First-principles data

HfSnS4 in C2/m, #12 by PBE+D3(BJ) => a-axis length 23.89 Å, lattice parameter b 3.624 Å, length of lattice vector c 6.359 Å, density 5.293 g/cc, ⟨dNN⟩ 2.547 Å, lattice angle β of the conventional cell 104.1 deg
orpiment (As2S3) in P21/c, sheet, 1 layer by rev-vdW-DF2 => CBM depth below vacuum 4.0 eV
TlSe-type TlInTe2 by MACE-MPA-0 (machine-learned potential) => bulk modulus K 21 GPa; vs experiment: bulk modulus = 19.4 GPa (tetragonal TlSe-type (B37), powder, high-pressure synchrotron XRD)
NaGeN in P63mc, #186, (11-20) face, thickness t = 9.3 Å by DFT-PBE => specific surface energy 0.7 J m-2
Li2CdZnP2 in R3m, #160, (11-20) face, thickness t = 8.4 Å by DFT-PBE => CBM depth below vacuum 3.1 eV
InAlPSb in P1, Si substituting for Al (site 3 of 3), 1 in 6 by optB88-vdW (remark: doubtful) => ΔE_sub 1.8 eV
alpha-RbC2N3, (100) face, thickness t = 8.6 Å by rSCAN => valence band maximum below the vacuum level 6.5 eV
TaMoS2Se2 in P-6m2, #187 by vdW-DF-cx (remark: doubtful) => DOS within ~0.4 eV of EF 0.375 states/eV per atom